Simulation summary

| Formula | Symmetry | Case | Functional | Remark | Result | observed |
|---|---|---|---|---|---|---|
| lead hafnate (PbHfO3) | No. 55 | - | B3LYP | - | theoretical minimum direct band gap 4.41 eV | band gap 3.4 eV (perovskite, optical measurement) |
| MnPd | Pm-3m | - | r2SCAN | - | formation enthalpy -0.55 eV atom⁻¹ | - |
| zircon gadolinium vanadate | - | - | HSE06+D3 | - | V/N 13.4 Å³/atom | volume 13.86 Å³/atom (293 K, diffraction) |
| C12A7 (Ca12Al14O33) | No. 82 | - | r2SCAN+D4 | the highest polar mode's | frequency of the q = 0 transverse optical mode 939 cm-1 | - |
| dolomite calcium magnesium carbonate | No. 148 | - | optB88-vdW | - | elastic constant C33 113 GPa; elastic constant C44 42.2 GPa; elastic constant C66 68.7 GPa | C33 113 GPa (dolomite, 298 K), C44 39.8 GPa (dolomite, 298 K) |
| pyrochlore lanthanum hafnium oxide | No. 227 | - | r2SCAN+D4 | the highest of several | longitudinal optical phonon frequency at the Γ point 650 cm-1 | - |
| BaPd(IO3)4 | P1 | on the r2SCAN structure | HSE06 | - | theoretical bandgap energy 3.86 eV | band gap 1.97 eV (UV-vis diffuse reflectance) |
| spinel cobalt chromite | No. 227 | - | vdW-DF2 | - | formation enthalpy -2.03 eV atom⁻¹ | formation enthalpy -1432.2 kJ/mol, or -2.1205 eV/atom (spinel, 298 K) |
| cubic scandia | - | - | rVV10 | - | theoretical bandgap energy 3.81 eV | optical gap 5.65 eV (polycrystal, Tauc analysis of the UV absorption edge) |
| inverse Heusler CoFe2Ga | - | - | OFR2 | - | V/N 11.3 Å³/atom | CoFe2Ga (Fm-3m): volume 11.99 Å³/atom (diffraction) |
| Al2Mg3O12Si3 | No. 230 | - | SCAN | - | a 11.415 Å | a = 11.53 Å (pyrope garnet) |
| magnesite (magnesium carbonate) | - | - | revTPSS | - | V/N 9.4 Å³/atom | volume 9.31 Å³/atom (diffraction) |
| Bi3ClO4 | No. 15 | geometry optimized with r2SCAN | G0W0@PBE | - | theoretical bandgap energy 3.76 eV | optical gap 2.79 eV (at an unstated temperature, on a powder) |
| CsCl-type CoTi | - | - | OFR2 | - | V/N 13.1 Å³/atom | - |
| Rb(H2SeO3)(HSeO3) | P212121 | - | r2SCAN | - | formation enthalpy -1.10 eV atom⁻¹ | - |
| monoclinic copper germanium sulfide | - | - | r2SCAN+D3 | - | longitudinal elastic wave velocity 5.46 km/s; speed of sound (shear) 2.86 km/s; Debye temperature 360 K | longitudinal speed of sound 5.66 km/s (298 K, ultrasonic), Debye temperature 254 K (300 K) |
| α-chromium(III) oxide | - | - | vdW-DF2 | without LO-TO splitting | highest phonon wavenumber at q = 0 (without LO–TO splitting) 598 cm-1 | - |
| niobium pentaiodide (NbI5) | No. 2 | - | r2SCAN-L | - | formation enthalpy -0.53 eV atom⁻¹ | NbI5 (phase not stated): formation enthalpy -270 kJ/mol (298 K) |
| skutterudite CoAs3 | Im-3 | - | PBE | - | V/N 17.7 Å³/atom | volume 17.26 Å³/atom (diffraction) |
| filled skutterudite Fe4LaSb12 | - | - | vdW-DF-cx | - | a 9.082 Å | a = 9.139 Å |
| hexaindium heptasulfide (In6S7) | No. 11 | - | PBE | - | V/N 24.1 Å³/atom | volume 22.86 Å³/atom (diffraction) |
| Mg2Si | Fm-3m | - | r2SCAN | - | a 6.338 Å | a = 6.34 Å (300 K) |
| gallium(III) arsenide (GaAs) | - | - | PBE | without LO-TO splitting | highest phonon wavenumber at q = 0 (without LO–TO splitting) 252 cm-1 | highest zone-centre phonon 269.1 cm⁻¹ (polycrystal, 295 K, micro-Raman) |
| Al2Fe3O12Si3 | No. 230 | - | HSE06 | - | net spin moment 0.20 Bohr magnetons per atom | - |